Experimentally, ZrTiO4 (alloy, Pbcn) has a Young's modulus of 161 GPa (impulse excitation on ceramics of several porosities).
Task: estimate the DFT-PBE result for ZrTiO4 (P2/c, monoclinic).
Answer: shear modulus μ 68 GPa and elastic modulus 177 GPa

Task: estimate the r2SCAN+U result for Mn2TaO3F3 (P21, monoclinic).
Answer: density 5.72 g/cc

Task: estimate the DFT (r2SCAN) result for KNaV2O6 (C2/c, monoclinic).
Answer: magnetization M 0.00 μ_B/atom

Task: estimate the DFT (r2SCAN) result for KLi2BO3 (Pnma, orthorhombic).
Answer: E_f -2.33 eV/atom

Q: What does r2SCAN+rVV10 give for KOH·5H2O (Cmm2, orthorhombic)?
A: The calculated VBM–CBM gap is 5.29 eV.

Task: estimate the DFT-PBE result for Ta2ReB6 (P-6m2, hexagonal).
Answer: density 11.77 g/cc, decomposition energy ΔE_d (compound minus competing phases) 27 meV atom⁻¹, atomization energy per atom 7.40 eV/atom and D(E_F) 0.18 per eV per atom

Q: What does DFT (r2SCAN) give for Cu2FeCrS4 (I-42m, tetragonal)?
A: The maximum magnetic moment on an individual atom is 3.39 μB, the saturation magnetisation μ_0M_s is 0.16 T, the absolute DOS spin polarization at E_F is 100 % and the energy of the lowest non-ferromagnetic order relative to the ferromagnetic state is -124 meV per magnetic atom.

As measured, CrN (Fm-3m) has a volume of 8.92 Å³/atom (diffraction).
Q: What does DFT (r2SCAN) give for cubic CrN?
A: The cell volume per atom is 8.9 A^3/atom.

Q: What does r2SCAN+rVV10 give for RbCd2Zn2Sb3 (P63/mmc)?
A: The E_f is -0.21 eV/atom.

Q: What does DFT (r2SCAN) give for K3NaRu2O8 (P-3m1, trigonal)?
A: The cell volume per atom is 16.6 A^3/atom.

Q: What does r2SCAN+rVV10 give for CrSeI (Pmmn)?
A: The density is 5.21 g/cc, the decomposition energy ΔE_d (compound minus competing phases) is 6 meV atom⁻¹ and the atomization energy per atom is 3.38 eV/atom.

Task: estimate the DFT (r2SCAN) result for MoReB4 (P-6m2, hexagonal).
Answer: incompressibility 324 GPa

Q: What does r2SCAN+U give for FeTiSiO5 (C2/c, monoclinic)?
A: The E_f is -2.77 eV/atom.

Task: estimate the DFT-PBE result for Ag3TaSe4 (I-42m, tetragonal).
Answer: calculated E_g^dir 1.16 eV

Q: What does r2SCAN+U give for TlCrVCl6 (C2/m, monoclinic)?
A: The magnetization M is 0.00 μ_B/atom.

Task: estimate the r2SCAN+U result for NaFeIO6 (C2).
Answer: density 4.37 g/cc and decomposition energy ΔE_d (compound minus competing phases) 50 meV atom⁻¹

When H2O (ice, P63/mmc) is measured, the density is 0.93 g/cm³ and the cohesive energy is 977.22 kJ/mol (270 K, enthalpy of atomisation from thermochemical data).
Task: estimate the r2SCAN+rVV10 result for H2O (P42nm, tetragonal) (spin polarization neglected).
Answer: density 1.64 g/cc and atomization energy per atom 3.57 eV/atom

Task: estimate the DFT (r2SCAN) result for NdAgAs2 (P4/nmm).
Answer: density 7.69 g/cc, decomposition energy ΔE_d (compound minus competing phases) 14 meV atom⁻¹ and D(E_F) 0.21 per eV per atom

Q: What does DFT-PBE give for Sr3As2 (P-3m1, trigonal)?
A: The density is 4.02 g/cc, the decomposition energy ΔE_d (compound minus competing phases) is 11 meV atom⁻¹ and the atomization energy per atom is 3.26 eV/atom.

In experiments on CdS (P63mc), the bulk modulus is 62 GPa.
Q: What does r2SCAN+rVV10 give for zincblende CdS?
A: The incompressibility is 63 GPa.

Task: estimate the DFT (r2SCAN) result for TiRuO4 (Cmmm, orthorhombic).
Answer: maximum magnetic moment on an individual atom 1.05 μB, saturation magnetisation μ_0M_s 0.00 T, absolute DOS spin polarization at E_F 0.0 % and energy of the lowest non-ferromagnetic order relative to the ferromagnetic state -84 meV per magnetic atom

Q: What does r2SCAN+U give for KCoVO4·H2O (Pmn21, orthorhombic)?
A: The E_f is -1.80 eV/atom.

As measured, LaB3O6 (C2/c) has a density of 4.2 g/cm³ (single crystal, X-ray density, X-ray diffraction).
Q: What does r2SCAN+rVV10 give for α-LaB3O6 (spin polarization neglected)?
A: The density is 4.25 g/cc and the atomization energy per atom is 7.04 eV/atom.

Task: estimate the DFT (r2SCAN) result for LiAgCl2 (P63mc, hexagonal).
Answer: cell volume per atom 19.2 A^3/atom